Computed values

the niobium tin sulfide NbSn2S6 (R-3) was studied in HSE06+D3(BJ) (remark: without LO-TO splitting), where its highest-frequency Γ mode without LO–TO splitting equals 359 cm-1.

ordered Zr0.5Ti0.5Se2 (P2/m) (-1% uniaxial strain parallel to [010]) was studied in rVV10, where its average volume per atom equals 24 Å^3/atom. In experiments on unstrained Zr0.5Ti0.5Se2 (P2/m), the volume is 23.13 Å³/atom (diffraction).

CsHO (Cmc21) was studied in r²SCAN, where its mass density equals 4.472 g/cm³, its average nearest-neighbour interatomic distance equals 1.643 Å, its unit-cell edge length a equals 4.335 Å, its unit-cell edge length b equals 11.43 Å, its unit cell dimension c equals 4.492 Å and its mean Cs-site bond distance (CN = 11) equals 3.141 Å.

Within GGA-PBEsol, the scandium tin oxide Sc4SnO8 (C2/m) is found to have a K0 of 114 GPa.

Within GGA-PBEsol, the thallium silicide Tl6Si5 (R-3c) is found to have an elastic tensor component C33 of 82.92 GPa, an elastic tensor component C44 of 20.41 GPa, a Voigt-Reuss-Hill Poisson ratio ν_VRH of 0.326, a longitudinal sound speed in the polycrystalline material of 3.010 km/s, a polycrystalline transverse sound velocity of 1.530 km/s and a Debye temperature from elastic wave velocities of 174.2 K.

Within PBEsol+U, the cesium neodymium sulfide CsNdS2 (P63/mmc) (-1.5% (0001) biaxial strain) is found to have a total magnetic moment per atom of 0.8 μB/atom.

intermetallic Y3Mg2In (P4/mmm) was studied in PET-OMAD-S (machine-learned potential), where its K0 equals 46 GPa.

Within GGA-PBEsol, VIn2AsO8 (Amm2) is found to have an electron effective mass of 0.41 m_0.